First-principles data

## ordered Mg0.5Cd0.5S (space group R3m, No. 160), +3% equibiaxial strain in (10-10)
HSE06@PBE results
calculated E_gap: 2.62 eV

## CoNiSi4 (space group R-3m), +3% uniaxial strain along [0001]
GFN1-xTB (tight binding) results
volume: 14.3 Å³ per atom

## NbW2 (space group I4/mmm), +1.6% biaxial strain in the (001) plane, other dimensions held
PET-MAD-S 1.6 (machine-learned potential) results
softest optical mode frequency at q = 0 (negative if unstable): 129.3 cm-1

## Ag3Al4 (space group Amm2, No. 38)
GGA-PBE results
mean density of states in a window of roughly ±0.2 eV centred on E_F: 0.315 states/eV per atom

## Ni2O4PdPt (space group C2/m, No. 12), +2.4% equibiaxial strain in (100)
MACE-MPA-0 (machine-learned potential) results
volume: 11.7 Å³ per atom

## MoSSe (space group P-3m1, No. 164), +1.6% equibiaxial strain in (0001)
r2SCAN+D3(BJ) results
lattice strain perpendicular to the (0001) planes: -0.629 %

## Fe5Ni (space group Cmmm, No. 65), applied [100]–[010] shear of +4.5%
GGA-PBE results
mean density of states in a window of roughly ±0.2 eV centred on E_F: 0.962 states/eV per atom
spin polarisation of the electronic states near the Fermi level: -43.09 %
maximum site-projected spin moment: 2.701 μB
E_strained − E_unstrained: 4.117 meV/atom
σ_shear: 2.422 GPa

## HfTiS4 (space group I-4m2)
LAK results
volume: 22.9 Å³ per atom

## MgO
DFT-LDA results
calculated E_gap: 4.68 eV
expt.: band gap = 7.77 eV (rocksalt, 300 K)

## MnFePtNi (space group Pmm2), -0.5% biaxial strain in the (001) plane
GGA-PBE results
calculated E_gap: 0.00 eV

## O8STe3Y8 (space group P4/mmm, No. 123)
GGA-PBE results
calculated minimum direct band gap: 1.638 eV

## ordered Mg0.375Zn0.625O (space group P3m1, No. 156), +1% equibiaxial strain in (11-20)
PBE+D3(BJ) results
calculated E_gap: 1.34 eV

## Cl6NiSn (space group R3, No. 146), in the NiSnBr6 lattice
rev-vdW-DF2 results
remark: doubtful
hole effective mass (harmonic mean over directions): 5.774 mₑ

## In2AlGaN4 (space group P3m1)
GGA-PBE results
hole effective mass (harmonic mean over directions): 0.284 mₑ

## AgGaTe2 (space group C2/m, No. 12)
r²SCAN results
E_f: -0.16 eV per atom
expt.: AgGaTe2 (I-42d): formation enthalpy = -119.6 kJ/mol (298 K, EMF)

## TaReS4 (space group P-3m1), at 6 GPa
rev-vdW-DF2 results
lattice parameter a: 3.210 Å
c-axis length: 22.70 Å
crystal density: 8.124 g/cm³
nearest-neighbor distance averaged over all atoms: 2.417 Å

## HfO6RuSr2 (space group I4/m, No. 87)
MACE-MPA-0 (machine-learned potential) results
volume: 13.3 Å³ per atom

## Co3Cu2 (space group C2/m, No. 12), +1.6% biaxial strain parallel to (100), zero out-of-plane strain
AM05 results
mean density of states in a window of roughly ±0.2 eV centred on E_F: 1.093 states/eV per atom
spin polarisation of the electronic states near the Fermi level: -69.37 %
maximum site-projected spin moment: 1.582 μB
E_strained − E_unstrained: 8.405 meV/atom
mean in-plane normal stress in the tension-positive convention: 7.381 GPa

## ordered Sn0.5Ge0.5O (space group P4/nmm, No. 129), uniaxial [110] strain of +3%
rev-vdW-DF2 results
remark: without LO-TO splitting
maximum zone-center phonon frequency (no LO-TO splitting): 508 cm-1

## HgTe (space group P6422, No. 181)
MACE-MPA-0 (machine-learned potential) results
volume: 32.2 Å³ per atom
expt.: HgTe (F-43m): volume = 34.01 Å³/atom (diffraction)

## MoO9W2 (space group Cmmm, No. 65), +2% biaxial strain parallel to (001), zero out-of-plane strain
PET-OMAD-S (machine-learned potential) results
E_strained − E_unstrained: 16.06 meV/atom
mean in-plane normal stress in the tension-positive convention: 8.262 GPa

## wurtzite AlSb
PET-OMat-S (machine-learned potential) results
volume: 30.2 Å³ per atom
expt.: AlSb (F-43m): volume = 28.86 Å³/atom (diffraction)

## CoCu5 (space group P-3m1, No. 164)
GGA-PBEsol results
E_f: 0.05 eV per atom

## InO3Sc (space group C2/m, No. 12), +1% equibiaxial strain in (010)
PET-OMAD-S (machine-learned potential) results
volume: 12.7 Å³ per atom